Calculated properties

Q: What does LDA give for Rb2CaMgF6 (space group Fm-3m) (at 3 GPa)?
A: The volume is 13.9 Å³/atom.

Task: estimate the GFN1-xTB (tight binding) result for hcp Cu (space group P63/mmc).
Answer: volume 14.0 Å³/atom
Measurements on Cu (Fm-3m) find a volume of 11.79 Å³/atom (293 K, diffraction).

Task: estimate the r2SCAN result for ZrCaSb (space group P4/nmm).
Answer: volume 26.8 Å³/atom

Q: What does HSE06 give for WSc$_2$N$_4$ (space group Fddd)?
A: The volume is 12.9 Å³/atom.

Q: What does WC give for Cu2HfP2 (space group P-3m1)?
A: The volume is 15.0 Å³/atom.

Q: What does r2SCAN+SOC give for AlGa$_2$ZnBa (space group I$\bar{4}$m2) (uniaxially strained by +2% along [001])?
A: The volume is 22.3 Å³/atom.

Q: What does HSE06 give for RhSc$_2$Mg$_3$ (space group P4/mmm)?
A: The volume is 21.0 Å³/atom.

Q: What does OFR2 give for Bi$_2$Ti$_3$ (space group R$\bar{3}$m)?
A: The volume is 20.9 Å³/atom.

Q: What does optB88-vdW give for CsClF$_6$ (space group R$\bar{3}$) (biaxially strained by -1.6% in the (0001) plane)?
A: The volume is 16.2 Å³/atom.

Task: estimate the r2SCAN-L result for Z-phase CrTaN (biaxially strained by +0.5% in the (100) plane).
Answer: volume 11.2 Å³/atom

Task: estimate the r2SCAN result for ZnNi$_6$W (space group P4/mmm).
Answer: volume 11.3 Å³/atom

Task: estimate the r2SCAN result for Rb2K3NaO2Te (space group Pmm2).
Answer: volume 33.0 Å³/atom

Q: What does r2SCAN+rVV10 give for Al$_2$NiRh (space group Fm$\bar{3}$m)?
A: The volume is 12.6 Å³/atom.

Q: What does MACE-MPA-0 (machine-learned potential) give for NbTiP$_2$ (space group R3m)?
A: The volume is 15.4 Å³/atom.

Task: estimate the r2SCAN result for Ga$_3$Rh$_2$Ni (space group P4/mmm).
Answer: volume 13.0 Å³/atom

Task: estimate the r2SCAN+D4 result for zinc-blende GaSb (space group F-43m).
Answer: volume 28.5 Å³/atom